zinc blende silicon carbide (+1% (001) biaxial strain) was studied in Tersoff (force field), where its atomic volume equals 10 Å3/atom. In experiments on unstrained SiC (F-43m), the volume is 10.35 Å³/atom (diffraction).

TaNbV2O10 in Pm, monoclinic was studied in hybrid DFT (HSE06), where its calculated band gap equals 3.1 eV.

Within SevenNet-l3i5 (machine-learned potential), CoZn3 in P42/mnm, tetragonal is found to have a VRH shear modulus G of 33.97 GPa, an aggregate Young's modulus Y (VRH) of 91.91 GPa, an elastic stiffness coefficient c11 of 148.2 GPa, an elastic stiffness coefficient c12 of 87.12 GPa, an elastic stiffness coefficient c13 of 90.58 GPa and an elastic stiffness coefficient c33 of 113.5 GPa.

Within GFN1-xTB (tight binding), In2Ga3AlN6 in P3m1, trigonal (-1.6% (11-20) biaxial strain) is found to have an atomic volume of 14 Å3/atom.

Within PBE+D3(BJ), Mo4S3Se2Te3 in P3m1 is found to have a ΔHf of -0.6 eV atom⁻¹.

Within hybrid DFT (HSE06), an isolated sheet of SbVC2 (under an in-plane biaxial strain of +1.2%) is found to have a calculated band gap of 0.8 eV.

Within DFT (r2SCAN), NbWCN in Pmma, orthorhombic is found to have an atomic volume of 11 Å3/atom.

WReO6 in P4/mmm, tetragonal (+0.75% (001) biaxial strain) was studied in DFT (PBE), where its lattice parameter a equals 5.414 Å, its unit-cell parameter c equals 3.794 Å, its density equals 6.958 g/cm^3, its mean nearest-neighbour distance equals 1.894 Å, its smallest first-neighbour distance of tungsten equals 1.897 Å and its longest center-to-vertex distance in the W coordination polyhedron equals 1.936 Å.

Within DFT (r2SCAN), K2Na2OI2 in I4/mmm, tetragonal (+1.8% [100]/[001] shear strain) is found to have a ΔE vs. the undeformed cell of 0.189 meV atom⁻¹ and a shearing stress of 0.109 GPa.

MgZnCd2O4 in Cmc21 was studied in DFT (r2SCAN), where its longest center-to-vertex distance in the O coordination polyhedron equals 2.236 Å.

NbMoTiVSi4 in Pmm2 (-2.4% biaxial strain in the (010) plane) was studied in DFT (PBEsol), where its longest center-to-vertex distance in the Si coordination polyhedron equals 3.011 Å and its lattice strain perpendicular to the (010) planes equals 2.060 %.

Within DFT (PBEsol), Ni2AuPb in Fm-3m, cubic (at the lattice parameters of Ni2AuSn) is found to have a mean nearest-neighbour distance of 2.647 Å and an average Pb-site bond length (8 nearest neighbors) of 2.647 Å.